Computed values

Within LDA, Mg$_2$In$_3$ in R-3m, #166 is found to have a formation energy of -0.1 eV/atom.
Within HSE06+D3, HfZrS$_3$Se in Pm, #6 (+2% uniaxial strain along [001], other dimensions held) (remark: without LO-TO splitting) is found to have a highest zone-center phonon frequency of 320 cm-1.
YGe$_3$ in Cmcm, #63 (-1% uniaxial strain along [010]) was studied in r2SCAN, where its density of states within about 0.2 eV of the Fermi level equals 0.299 states/eV per atom, its energy relative to the unstrained cell equals 0.861 meV/atom and its uniaxial stress, positive in tension equals -1.347 GPa.
gamma-TaNO (+2.4% biaxial strain in the (100) plane) was studied in r2SCAN+SOC, where its theoretical band gap equals 2.3 eV. Measurements on unstrained TaNO (C2/m) find an optical gap of 2.15 eV (roughly, at an unstated temperature).
Within r2SCAN+rVV10, L12 FePd3 in Pm-3m is found to have a net magnetic moment of 1.1 μB/atom. Experiment gives it a saturation moment per atom of 1.09 μB (experimental moment per formula unit).
Within WC, BaCd2Pb3S6 in C2/m is found to have a mean electron effective mass of 0.22 m_e.
Al2Ga2N3As in Cm was studied in PET-OMat-S (machine-learned potential), where its highest zone-centre vibration of the computed cell equals 598.1 cm⁻¹ and its energy of mixing from Ga4N3As and Al4N3As in the Cm structure equals -25.36 meV/atom.
CaZn4SeTe4 in Imm2 was studied in r2SCAN+D3(BJ), where its formation energy equals -0.7 eV/atom.
Within r2SCAN, MgZr$_3$N in Pmmm, #47 (-1.2% biaxial strain in the (100) plane) is found to have a lowest optical phonon at the zone centre (negative if imaginary) of 139.3 cm⁻¹.
H in Pa-3, #205 (at 1 GPa) was studied in rVV10 (remark: doubtful: two programs disagree under rVV10), where its lowest optical phonon at the zone centre (negative if imaginary) equals 95.03 cm⁻¹.
HfCuSn in P6$_3$mc, #186 (-1% uniaxial strain along [1-100]) was studied in r2SCAN (remark: without LO-TO splitting), where its highest zone-center phonon frequency equals 213 cm-1.
Within SCAN0, YSH in P6$_3$/mmc, #194 (+1% biaxial strain in the (11-20) plane) is found to have a theoretical smallest direct gap of 3.934 eV, an energy relative to the unstrained cell of 1.550 meV/atom and a mean in-plane stress, positive in tension of 2.137 GPa.
Within WC, BaSrH$_2$N$_2$ in Amm2, #38 (remark: doubtful: it includes the strain energy of another functional's geometry) is found to have an energy of mixing from SrHN and BaHN in the Cmcm structure of 23.88 meV/atom.
Within GLLB-SC, Ge$_5$SnN$_8$ in R-3m, #166 (remark: doubtful) is found to have a hole mass (harmonic mean over directions) of 0.926 m_e.
GdIr$_2$Ga$_2$ in I4/mmm, #139 (-1% uniaxial strain along [001]) was studied in PBEsol (remark: without LO-TO splitting), where its highest zone-center phonon frequency equals 274 cm-1.
LiScPtSn in F-43m, #216 (+1% biaxial strain in the (001) plane) was studied in PBEsol on HSE06 bands with spin–orbit coupling, where its electron mobility at 300 K (mean over directions) equals 23.68 cm²/(V s), its electron mobility at 300 K (in the strained plane, on average) equals 27.76 cm²/(V s), its electron mobility at 300 K (normal to the strained plane) equals 15.51 cm²/(V s), its hole mobility at 300 K (mean over directions) equals 160.1 cm²/(V s), its hole mobility at 300 K (in the strained plane, on average) equals 157.9 cm²/(V s) and its hole mobility at 300 K (normal to the strained plane) equals 164.5 cm²/(V s).